First-principles data

monoclinic Pb2MnWO6 (lead manganese tungstate) (space group #14)
functional: DFT-PBEsol
remark: not the ground state
net magnetic moment: 0.50 μB per atom

Pd6NiBi (space group P4/mmm), -2% uniaxial strain along [001]
functional: DFT-PBEsol
density of states within about 0.2 eV of the Fermi level: 1.402 states/eV per atom
spin polarisation near the Fermi level: -40.12 %
largest spin moment on one atom: 0.655 μB
magnetocrystalline anisotropy (positive for an easy axis): -0.071 meV/atom
magnetocrystalline anisotropy per volume (positive for an easy axis): -0.751 MJ/m³
orbital moment of the most magnetic element: 0.089 μB

monoclinic Ni4AuIn (space group #12), pressure: 7.5 GPa
functional: DFT-r2SCAN
volume: 12.6 Å³ per atom

monoclinic CaWSe4 (space group #13)
functional: mBEEF
remark: doubtful: the gap is so narrow that the bands may be inverted
hole mass (harmonic mean over directions): 0.501 m_e

Hf3Cr2In3 (space group Immm)
functional: MACE-MPA-0 (machine-learned potential)
remark: not the ground state; doubtful: it relaxed to a cell whose proportions differ from the given one's by over 8%
lowest optical phonon at the zone centre (negative if imaginary): 83.03 cm⁻¹

tetragonal ScPt2Ga7 (space group #139), +1.2% isotropic strain within the (110) plane
functional: DFT-r2SCAN
density of states within about 0.2 eV of the Fermi level: 0.253 states/eV per atom
mean in-plane stress, positive in tension: 1.802 GPa

U2RuGa8 (space group P4/mmm), +2.4% uniaxial strain along [001], other dimensions held
functional: DFT-r2SCAN
remark: not the ground state
density of states within about 0.4 eV of the Fermi level: 0.524 states/eV per atom
spin polarisation near the Fermi level: 19.47 %

rhombohedral Fe8Al3 (space group #166), FM state
functional: WC
density of states within about 0.4 eV of the Fermi level: 0.769 states/eV per atom
spin polarisation near the Fermi level: -35.18 %
largest spin moment on one atom: 2.399 μB

trigonal NaLiNb2Se4 (space group #164)
functional: mBEEF
hole mass (harmonic mean over directions): 0.685 m_e

CuAu-type InGaP2, (001) biaxial strain, ε∥ = +2.4%, ε⊥ = 0
functional: PBE0@PBE
calculated band gap: 2.12 eV
observed: unstrained InGaP2 (phase not stated): band gap 1.8 eV

triclinic IF3 (iodine(III) fluoride) (space group #2)
functional: rev-vdW-DF2
remark: doubtful: it relaxed to a cell whose proportions differ from the given one's by over 8%
hole mass (harmonic mean over directions): 1.495 m_e

rhombohedral BeHg6Te7 (space group #146)
functional: DFT-HSE06
mean electron effective mass: 0.03 electron masses

orthorhombic VFe2C (space group #33), uniaxial [100] strain of -2.25%
functional: DFT-r2SCAN
remark: doubtful
volume: 10.0 Å³ per atom

Co2P (space group Fm-3m)
functional: MS0
density of states within about 0.4 eV of the Fermi level: 0.430 states/eV per atom

trigonal AgCu5 (space group #164)
functional: EAM (force field)
shear modulus (Hill average): 25.13 GPa
Young's modulus (Hill average): 70.32 GPa
elastic constant C11: 149.0 GPa
elastic constant C12: 91.83 GPa
elastic constant C13: 88.70 GPa
elastic constant C33: 225.3 GPa

hexagonal FeNiSb (space group #189)
functional: MACE-MPA-0 (machine-learned potential)
remark: not the ground state
elastic constant C44: 13.00 GPa
Poisson's ratio (Hill average): 0.407
longitudinal speed of sound in a polycrystal: 4.091 km/s
transverse speed of sound in a polycrystal: 1.619 km/s
elastic Debye temperature: 220.3 K

tetragonal FePdMn2N (space group #123)
functional: PET-OMat-S (machine-learned potential)
formation energy: -0.26 eV per atom

orthorhombic Pt6Cu2Zn (space group #69)
functional: DFT-PBEsol
formation energy: -0.19 eV per atom

PbGeBr4 (space group C2)
functional: r2SCAN+rVV10
formation energy: -0.99 eV per atom

tetragonal ScPt3Ge (space group #99), at the lattice parameters of YPt3Ge
functional: DFT-PBEsol
bulk modulus: 127 GPa

monoclinic Cu2V2Se3S3 (space group #6)
functional: r2SCAN+D3(BJ)
lattice constant a: 6.536 Å
lattice constant b: 3.287 Å
lattice constant c: 8.878 Å
density: 5.255 g/cm³
mean distance to the nearest neighbour: 2.361 Å
β of the conventional cell: 111.4 °

Ca2ZrS2Se2 (space group I4/mmm)
functional: DFT-r2SCAN
density: 3.593 g/cm³
mean distance to the nearest neighbour: 2.621 Å
lattice constant a: 4.906 Å
lattice constant c: 15.11 Å
mean distance from the Zr site to its 6 nearest neighbours: 2.523 Å

Cd5MgTe5S (space group Cm)
functional: DFT-r2SCAN
mean distance from the Cd site to its 6 nearest neighbours: 3.045 Å

orthorhombic Mg5Ir6Al (space group #71)
functional: DFT-PBEsol
elastic Debye temperature: 343.8 K

orthorhombic HfZr2C2 (space group #71)
functional: DFT-r2SCAN
lattice constant a: 3.317 Å
lattice constant b: 4.698 Å
lattice constant c: 9.907 Å
density: 8.282 g/cm³
mean distance to the nearest neighbour: 2.284 Å

Ta6W5Ru (space group Immm)
functional: DFT-HSE06
formation energy: -0.21 eV per atom

orthorhombic Cd5S3Te2 (space group #44)
functional: DFT-r2SCAN
hole mass (harmonic mean over directions): 0.455 m_e

orthorhombic Co6GaAl5 (space group #65)
functional: DFT-PBEsol
remark: without LO-TO splitting
highest zone-center phonon frequency: 407 cm⁻¹

monoclinic TiHfZrTaSe8 (space group #8), pressure: 1 GPa
functional: r2SCAN+D3(BJ)
longest distance from Hf to its first shell of neighbours: 2.680 Å
change in volume: -2.703 %

trigonal Tl2Te (thallous telluride) (space group #164), +3% isotropic strain within the (0001) plane
functional: DFT-HSE06
volume: 38.0 Å³ per atom
observed: unstrained Tl2Te (C2/c): volume 32.68 Å³/atom (293 K, diffraction)

CoPd3 (space group I4/mmm)
functional: DFT-PBEsol
orbital moment of the most magnetic element: 0.121 μB

monoclinic PdSnBiSb (space group #6), at the lattice parameters of NiSnBiSb
functional: DFT-PBEsol
mean distance to the nearest neighbour: 2.769 Å
mean distance from the Pd site to its 4 nearest neighbours: 2.760 Å